Calculated properties

Mo2Re (Fmmm), (001) surface, 19.9 Å film / DFT (PBEsol) / density of states within about 0.2 eV of the Fermi energy 1.004 states/eV per atom
NaCuCl2 (P3m1) / r2SCAN meta-GGA / calculated band-gap energy 1.3 eV
antifluorite Rb2Se (Fm-3m, cubic) / r2SCAN+D3(BJ)-ATM / average volume per atom 43 Å3/atom [observed: volume 42.97 Å³/atom (diffraction)]
L12 MnPt3, (111) face, 11.2 Å thick layer / DFT (PBEsol) / spin polarization around the Fermi energy 9.54 % / highest spin moment of any atom 3.911 μ_B
Al6 Ni1 (R-3m, rhombohedral), (11-20) face, 5.6 Å thick layer / PET-OMat-S (machine-learned potential) / γ_surf 1.1 J m-2
As1 S1 Sb1 Te2 (R3m, rhombohedral), isolated sheet, 3-layer slab / DFT-LDA / calculated band-gap energy 0.5 eV
ThCr2Si2-type SrCo2P2 / DFT (PBEsol) / average volume per atom 16 Å3/atom [observed: volume 16.71 Å³/atom (diffraction)]
As1 Cl3 F3 K1 Rb2 (Fmm2, orthorhombic) / SCAN (remark: doubtful: it includes the strain energy of another functional's geometry) / heat of formation -2.2 eV per atom
As1 Ga2 N1 (P3m1, trigonal), (11-20) face, 5.4 Å thick layer / RPBE / electron affinity χ 4.4 eV
HfZr2CN2 (P3m1), P substituting for C, 11.1% P / DFT (PBEsol) / density of states within about 0.4 eV of the Fermi energy 0.292 states/eV per atom
Fe2 Ni1 (I4/mmm, tetragonal), -2% biaxial strain in the (001) plane / DFT (PBE) / density of states within about 0.4 eV of the Fermi energy 0.880 states/eV per atom / spin polarization around the Fermi energy -13.29 % / highest spin moment of any atom 2.470 μ_B
Rb1 Sn3 (P63/mmc, hexagonal), (0001) face, 10.7 Å thick layer / DFT (PBEsol) / calculated min. direct gap 0.351 eV
La2 S1 Se2 (P-6m2, hexagonal) / HSE06@PBE / calculated band-gap energy 2.0 eV
Hf3ZrN4 (R-3m) / DFT-LDA (remark: doubtful: it includes the strain energy of another functional's geometry) / heat of formation -2.4 eV per atom
EuSrO2 (P4/mmm), (110) surface, 7.7 Å film / DFT (PBE) / vacuum work function 2.1 eV
Bi4 Pt4 Sc1 Y3 (P-43m, cubic) / PET-OMat-S (machine-learned potential) / average volume per atom 25 Å3/atom
ordered WS1.25Se0.75 (Cm, monoclinic) / PBE+D3(BJ) / average volume per atom 18 Å3/atom
ordered Sn0.5Si0.5O2 (Cmmm, orthorhombic), (010) face, 9.8 Å thick layer / DFT (PBE) / calculated min. direct gap 1.296 eV
O4 Pb1 Sn3, isolated sheet / DFT (PBEsol) / calculated band-gap energy 2.8 eV
Co4 Si1 V1 (Pmc21, orthorhombic) / PET-OMat-S (machine-learned potential) / average volume per atom 11 Å3/atom
Al4Sb3As (P-43m) / r2SCAN+D3(BJ) / heat of formation -0.3 eV per atom
ordered Ga0.125Al0.875As0.5Sb0.5 (Cm, monoclinic), substitutional tin impurity at the antimony site (SnSb) (site 4 of 4), with 12.5% tin / WC / calculated highest occupied to lowest unoccupied eigenvalue gap 0.000 eV
Bi1 F1 Sr1 Te2, neutral bismuth on the strontium site (BiSr) in a sheet, 20-atom supercell, referenced to the pure elements / r2SCAN meta-GGA (remark: doubtful: it includes the strain energy of another functional's geometry) / defect formation energy 5.6 eV
Nb1 S7 Se1 W3 (P3m1, trigonal) / LDA (VWN) / density of states within about 0.4 eV of the Fermi energy 0.206 states/eV per atom